AuAlS2 (P2/c, monoclinic); PET-OMat-S+D3(BJ) (machine-learned potential); formation enthalpy: -0.8 eV/atom
Ta5NbN6 (P-6, hexagonal); N12 (remark: doubtful); electronic density of states near the Fermi level (within about 0.4 eV): 0.109 states/eV per atom
monoclinic BaBiO3 (C2/m, monoclinic), +1% biaxial strain in the (001) plane; r²SCAN+SOC; theoretical direct band gap: 1.227 eV
Sr2PtH4 (I4/mmm, tetragonal); HSE06; theoretical direct band gap: 1.856 eV
CuZnScSe3 (Cm); LDA (remark: doubtful); harmonic mean of the directional hole effective masses: 0.789 m₀
Sr5SSe4 (I4/mmm), at 1 GPa; PBEsol; frequency of the lowest Γ-point optical mode (negative values denote imaginary frequencies): 42.33 cm-1; mean electronic dielectric constant ε∞: 5.341; orientationally averaged refractive index in the long-wavelength limit: 2.311; birefringence (ne − no): -0.002
Sc2CdO4 (R3m, rhombohedral), on the lattice of Sc2ZnO4; PBEsol0; theoretical band gap Eg: 4.6 eV
CoBr3 (C2/m); SOGGA11-X; theoretical band gap Eg: 4.4 eV
Tl2SBr2Cl4 (I4/mmm, tetragonal); r2SCAN (remark: doubtful: the cell and its end members may not have kept one structure); mixing enthalpy with respect to Fm-3m Tl2SCl6 and Fm-3m Tl2SBr6: 1.852 meV atom⁻¹
Zr2NiSi2 (P4/mbm, tetragonal); r2SCAN; atomic volume: 16 Å3/atom
NbPt (Amm2, orthorhombic), +0.5% uniaxial strain along [001]; SCAN+rVV10; electronic density of states near the Fermi level (within about 0.2 eV): 0.818 states/eV per atom; E_strain: 0.257 meV atom⁻¹; uniaxial stress σ (positive in tension): 1.114 GPa
ZnSe (Fm-3m), +1% biaxial strain in the (001) plane; TPSS; electronic density of states near the Fermi level (within about 0.2 eV): 0.320 states/eV per atom; mean Fermi speed: 4.399 10⁵ m/s; E_strain: -0.517 meV atom⁻¹; average in-plane stress (σxx + σyy)/2 (tensile > 0): 1.371 GPa
Rh3Ge2 (P-3m1, trigonal); optB88-vdW; formation enthalpy: -0.4 eV/atom
PtTe5 (Cmmm, orthorhombic), at 1.5 GPa; r²SCAN+rVV10; cell length a: 4.004 angstrom; b lattice parameter: 14.31 angstrom; c: 5.968 angstrom; ρ_calc: 8.092 g/cc; mean nearest-neighbour distance: 2.839 angstrom
YNi4Si (Cmmm); LDA; atomic volume: 13 Å3/atom
VFeSb (P6_3/mmc, hexagonal); HSE06; electronic density of states near the Fermi level (within about 0.2 eV): 0.314 states/eV per atom
NiWSe4 (P2/c, monoclinic); r2SCAN; atomic volume: 19 Å3/atom
Mg2SnS3O (Cm), +3.6% shear strain between [001] and [010]; PBEsol; frequency of the lowest Γ-point optical mode (negative values denote imaginary frequencies): 73.46 cm-1
BeAgVO4 (I-4, tetragonal); r2SCAN; me*: 2.00 m₀
Cd6HgS6Se (R3m, rhombohedral); HSE06; theoretical band gap Eg: 1.3 eV
In2Ga2NAs3 (Cm, monoclinic); PBEsol; formation enthalpy: -0.1 eV/atom
TiNbGe2Si2 (F222); r2SCAN; atomic volume: 15 Å3/atom
RhAl2 (Cmcm); r2SCAN; cell length a: 3.605 angstrom; b lattice parameter: 11.95 angstrom; c: 3.896 angstrom; ρ_calc: 6.209 g/cc; mean nearest-neighbour distance: 2.591 angstrom
Ag2HgSnS2Te2 (Fmm2); PBEsol; formation enthalpy: -0.1 eV/atom
PtIr2Cu3 (P-6m2, hexagonal); r2SCAN (remark: without LO-TO splitting); maximum zone-center phonon frequency (no LO-TO splitting): 237 cm-1
CoSiO3 (Pmma, orthorhombic); r²SCAN+rVV10; frequency of the lowest Γ-point optical mode (negative values denote imaginary frequencies): -57.21 cm-1
In2B4As3Bi3 (P3m1, trigonal); PBEsol; elastic stiffness constant C44: 33.13 GPa; ν (Hill average): 0.262; isotropic aggregate VP: 4.162 km/s; speed of sound (shear waves, polycrystal): 2.363 km/s; Debye temperature from elastic wave velocities: 280.7 K
TiPtGe (P-6m2, hexagonal); PBEsol; formation enthalpy: -0.8 eV/atom
SrAl2O4 (C2), +1.5% biaxial strain in the (010) plane; DD-r²SCANH; theoretical direct band gap: 8.027 eV; vs measured: unstrained SrAl2O4 (P21): band gap 6.5 eV
TiMoZn4 (F-43m, cubic); PBEsol; frequency of the lowest Γ-point optical mode (negative values denote imaginary frequencies): 84.71 cm-1; electron-phonon coupling constant λ: 0.227; electronic mean free path ℓ at room temperature: 6.154 nm
Li8Al (I4/mmm, tetragonal); PBEsol; atomic volume: 18 Å3/atom
chalcopyrite ZnSnAs2 (I-42d), -0.8% uniaxial strain along [001]; PBEsol; theoretical band gap Eg: 0.0 eV; vs measured: unstrained ZnSnAs2 (I-42d): band gap 0.7 eV (polycrystal, thermal gap from Arrhenius slope of high-temperature conductivity)